hybrid DFT (HSE06) gives Sr2TmNbO6 (space group Imm2) (remark: 4f levels left out) a calculated least direct gap of 4.55 eV. hybrid DFT (HSE06) gives GeC6P2H18Cl4 (space group No. 14) a calculated least direct gap of 4.30 eV. hybrid DFT (HSE06) gives NaSrMnH6 (space group No. 216) a calculated least direct gap of 2.75 eV. hybrid DFT (HSE06) gives ordered GaSe0.5S0.5 (space group No. 62) a calculated least direct gap of 2.12 eV. hybrid DFT (HSE06) predicts that CaYBiS4 (space group No. 10) has a calculated least direct gap of 2.12 eV and a calculated band gap with spin-orbit coupling of 1.79 eV. DFT (r2SCAN) predicts that kesterite Cu2ZnSiTe4 has a calculated least direct gap of 0.88 eV. As measured, Cu2ZnSiTe4 (stannite, I-42m) has a band gap of 1.47 eV (300 K, direct). hybrid DFT (HSE06) predicts that AgMgGaSe3 (space group No. 20) has a calculated least direct gap of 2.01 eV and a calculated band gap with spin-orbit coupling of 1.94 eV. hybrid DFT (HSE06) predicts that Ca4Ta6O19 (space group No. 197) has a calculated least direct gap of 4.35 eV, a calculated band gap with spin-orbit coupling of 4.36 eV, a density of 6.46 g/cm³ and an energy above competing phases of 103 meV/atom. hybrid DFT (HSE06) gives Zn2MnTa2O8 (space group C2/c) a calculated least direct gap of 4.09 eV. hybrid DFT (HSE06) predicts that LaGaTeO6 (space group No. 163) has a calculated least direct gap of 5.40 eV. hybrid DFT (HSE06) gives Cu2BeSiTe4 (space group No. 82) a calculated least direct gap of 1.67 eV. hybrid DFT (HSE06) gives praseodymium aluminate (space group No. 167) (remark: 4f levels left out) a calculated least direct gap of 5.55 eV and a calculated band gap with spin-orbit coupling of 5.47 eV. hybrid DFT (HSE06) gives RbLaSe2 (space group R-3m) a calculated least direct gap of 3.39 eV. hybrid DFT (HSE06) predicts that Ba3Lu2O6 (space group I4/mmm) has a calculated least direct gap of 3.87 eV. HSE06+D3 predicts that arsenic(III) selenide (space group No. 14) has a calculated least direct gap of 1.92 eV, a calculated band gap with spin-orbit coupling of 1.68 eV, a density of 5.42 g/cm³ and an energy above competing phases of -35 meV/atom. In experiments on it, the band gap is 1.8 eV and the density is 4.85 g/cm³ (monoclinic, single crystal, 293 K). In experiments on As2Se3 (phase not stated), the smallest direct gap is 2.2 eV (single crystal, optical absorption and photoconduction). hybrid DFT (HSE06) predicts that BaZn(CN2)2 (space group No. 61) has a calculated least direct gap of 5.16 eV and a calculated band gap with spin-orbit coupling of 5.04 eV. hybrid DFT (HSE06) predicts that HgTeSe2 (space group No. 14) has a calculated least direct gap of 1.52 eV and a calculated band gap with spin-orbit coupling of 1.29 eV. hybrid DFT (HSE06) predicts that KAlSb4 (space group No. 62) has a calculated least direct gap of 0.71 eV. hybrid DFT (HSE06) predicts that Ba2OTe (space group P4/nmm) has a calculated least direct gap of 2.65 eV and a calculated band gap with spin-orbit coupling of 2.40 eV. Measurements on it find an optical gap of 3.0 eV (approximate value) and a band gap of 2.93 eV (single crystal, optical absorption edge). hybrid DFT (HSE06) predicts that ordered Mg0.5Cd0.5Se (space group No. 115) has a calculated least direct gap of 2.44 eV, a calculated band gap with spin-orbit coupling of 2.31 eV, a density of 4.43 g/cm³ and an energy above competing phases of 5 meV/atom. r2SCANh predicts that Ba2Sn3O8 (space group No. 12) has a calculated least direct gap of 4.27 eV, a calculated band gap with spin-orbit coupling of 3.73 eV, a density of 6.03 g/cm³ and an energy above competing phases of 52 meV/atom. hybrid DFT (HSE06) gives columbite-type magnesium niobate a calculated least direct gap of 5.20 eV. As measured, it has an optical gap of 4.2 eV (single crystal, 15 K, optical absorption edge). hybrid DFT (HSE06) predicts that LiInSnO4 (space group No. 74) has a calculated least direct gap of 3.93 eV and a calculated band gap with spin-orbit coupling of 3.92 eV. hybrid DFT (HSE06) gives Cs2TeO2F4 (space group No. 139) a calculated least direct gap of 5.29 eV.